Comparing methods with experiment: melting point

Na3AlF6 (P21/c): measured: 1006 °C, or 1279 K (cryolite); 1000 °C, or 1273 K | calculated: PET-MAD, by thermodynamic integration, by a universal potential 1335 K
SrAl2Si2 (P-3m1): measured: 1293 K (thermal analysis) | calculated: r²SCAN 1296 K
B2 YZn (Pm-3m): measured: 1378 K | calculated: PBEsol 1297 K
CsCl-type MgAu: measured: 1423 K; 1160 °C, or 1433 K (thermal analysis) | calculated: r²SCAN 1301 K; PBEsol 1353 K
fluorite-type CoSi2 (Fm-3m): measured: 1326 °C, or 1599 K (CaF2 type) | calculated: PET-OMat, by thermodynamic integration, by a universal potential 1655 K; r²SCAN 1901 K
rock-salt CaS (Fm-3m): measured: 2400 °C, or 2673 K; 2524 °C, or 2797 K (cubic); 2525 °C, or 2798 K (cubic); 2450 °C, or 2723 K (approximate value) | calculated: PBEsol 2484 K; r²SCAN 2679 K
fcc Au: measured: 1337 K (CRC Handbook value); 1336 K (99.9% Au); 1062 °C, or 1335 K; 1063 °C, or 1336.2 K (temperature scale fixed point) | calculated: PBEsol 1080 K; r²SCAN 814.7 K
MnP-type PdSi: measured: 900 °C, or 1173 K (thermal analysis); 901 °C, or 1174 K (incongruent (peritectic)) | calculated: PET-MAD, by thermodynamic integration, by a universal potential 1085 K